First-principles data

Task: estimate the PBEsol result for rock-salt HfN in Fm-3m (at 3 GPa).
Answer: mean atomic volume 11.2 Å3/atom
Experiment gives HfN (Fm-3m) at ambient pressure a volume of 11.53 Å³/atom (diffraction).